Ti2HfCN2 (P3m1), +2.4% biaxial strain in the (0001) plane by GGA-PBE -> calculated band-gap energy 0.00 eV
AlB₅N₆ (#156) by r2SCAN+D3(BJ) -> calculated band-gap energy 0.00 eV
Nb2Ti6Si7Ge (Pmmm) by optB88-vdW -> calculated band-gap energy 0.00 eV
Cs2Sn2Br3I3 (Pmmm) by HSE06@PBE -> calculated band-gap energy 0.92 eV; vs expt.: Cs2Sn2Br3I3 (alloy, Pm-3m): band gap = 1.56 eV (diffuse reflectance)
Ba2ZnGe2O7 (P-421m) by LAK -> calculated band-gap energy 3.75 eV
TiSnS₄ (#156), +2% biaxial strain in the (0001) plane, other dimensions held by GW (G₀W₀@PBE) -> calculated band-gap energy 1.33 eV
AlB₃N₄ (#44), at 1.5 GPa by rev-vdW-DF2 -> calculated band-gap energy 2.88 eV
silver sulphide (Ag₂S) (#225) by HSE -> calculated band-gap energy 0.00 eV; vs expt.: Ag2S (P21/c): band gap = 1.1 eV (approximate value)
Pb₂GaSbO₆ (#123), +2.25% uniaxial strain along [110], other dimensions held by HSE06@PBE -> calculated band-gap energy 1.68 eV
TiIrSi₂ (#26) by LDA+SOC -> calculated band-gap energy 0.00 eV
Cd₂TeSe (#115), -4.5% biaxial strain in the (001) plane by HSE -> calculated band-gap energy 1.15 eV
BaCaTi2O6 (P4/mmm) by DFT-LDA -> calculated band-gap energy 1.82 eV
calcium bromide (CaBr₂), free-standing 2D crystal by GGA-PBE -> calculated band-gap energy 5.03 eV
GaAlN₂ (#156), +1.5% uniaxial strain along [1-100] by GW (G₀W₀@PBE) -> calculated band-gap energy 3.99 eV
tetragonal yttrium oxychloride, +3.38% shear strain between [001] and [100] by GW (G₀W₀@PBE) -> calculated band-gap energy 6.84 eV
Li₂Co₃TaO₈ (#166) by HSE -> calculated band-gap energy 3.86 eV